Q: What does HSE06 hybrid DFT give for Na₂Zn₂GeSn in P6̄m2, No. 187 (remark: doubtful)?
A: The mean density of states in a window of roughly ±0.2 eV centred on EF is 0.187 states/eV per atom.

Q: What does DFT (PBEsol) give for wurtzite MgTe in P63mc?
A: The calculated direct gap Eg,dir is 2.387 eV.
Experiment gives MgTe (P63mc) a band gap of 3.49 eV (β, wurtzite, direct).

Q: What does SevenNet-l3i5 (machine-learned potential) give for X2-yttrium orthosilicate?
A: The V/N is 13.9 Å³ per atom.
In the lab, Y2SiO5 (C2/c) shows a volume of 13.83 Å³/atom (diffraction).

Q: What does PBEsol+DMFT give for NiZrGeAs in P4/nmm, No. 129 (+1.5% shear strain between [110] and [001])?
A: The largest lasting magnetic moment of any d shell in the paramagnetic regime is 0.141 Bohr magnetons, the largest instantaneous d-shell magnetic moment is 0.978 Bohr magnetons and the quasiparticle mass enhancement is 1.246.

Q: What does LAK give for Ca4Co3Ir3Pb2 in R-3m (+3% biaxial strain in the (0001) plane)?
A: The magnetization M is 0.39 μB per atom.

Task: estimate the rSCAN result for In₃Al₅PAs₇ in Pm, No. 6 (remark: doubtful: it includes the strain energy of another functional's geometry).
Answer: ΔEf -0.54 eV per atom

Task: estimate the r2SCANh result for Pb₂CdBeTe₄ in P3m1, No. 156.
Answer: calculated electronic band gap 1.12 eV

Task: estimate the LAK result for SbSe in Imm2, No. 44 (-3% biaxial strain in the (010) plane).
Answer: mean density of states in a window of roughly ±0.2 eV centred on EF 0.064 states/eV per atom

Task: estimate the DFT (PBEsol) result for LaPdInGa2 in Imm2 (+4.5% biaxial strain in the (100) plane).
Answer: mean density of states in a window of roughly ±0.2 eV centred on EF 0.591 states/eV per atom, total energy per atom referenced to zero strain 33.15 meV/atom and mean biaxial stress (tension positive) 4.945 GPa

Task: estimate the r2SCAN meta-GGA result for TaNb₂Mn₃ in P4/mmm, No. 123.
Answer: mean density of states in a window of roughly ±0.4 eV centred on EF 0.317 states/eV per atom

Task: estimate the DFT (PBEsol) result for Sr3RuO6 in C2/m.
Answer: V/N 14.4 Å³ per atom

Q: What does DFT (PBEsol) give for BaTeSe2 in P4mm?
A: The lattice constant a is 5.348 angstrom, the unit cell dimension c is 4.244 angstrom, the ρ is 5.784 g/cc and the mean NN distance is 2.922 angstrom.